We ran hybrid DFT (HSE06) on SrIrSiO6 (P312) and found that its computed min. direct gap is 1.67 eV.

When MnZnSrF₆ (P312) is calculated with hybrid DFT (HSE06), the computed min. direct gap is 4.83 eV.

We ran hybrid DFT (HSE06) on LuTeAt (Pmmn) and found that its computed min. direct gap is 1.97 eV, its computed band gap including spin-orbit coupling is 1.37 eV and its computed lowest direct bandgap including spin-orbit interaction is 1.39 eV.

We ran hybrid DFT (HSE06) on HfSm₂S₅ (Pnma) (remark: 4f levels left out) and found that its computed min. direct gap is 1.86 eV, its computed band gap including spin-orbit coupling is 1.82 eV and its computed lowest direct bandgap including spin-orbit interaction is 1.82 eV.

We ran hybrid DFT (HSE06) on Pt₂Cs₃O₄ (Cmcm) and found that its computed min. direct gap is 1.11 eV.

When SrRuO3 (C2/m) is calculated with hybrid DFT (HSE06), the computed min. direct gap is 1.83 eV and the computed band gap including spin-orbit coupling is 1.71 eV. Measurements on SrRuO3 (Pnma) find a band gap of 0 eV (a metal, no gap).

We ran hybrid DFT (HSE06) on Al₄Y₄O₁₁ (P1) and found that its computed min. direct gap is 3.01 eV and its computed band gap including spin-orbit coupling is 2.77 eV.

We ran hybrid DFT (HSE06) on AuLaOTe (P4/nmm) and found that its computed min. direct gap is 1.63 eV, its computed band gap including spin-orbit coupling is 1.42 eV and its computed lowest direct bandgap including spin-orbit interaction is 1.42 eV.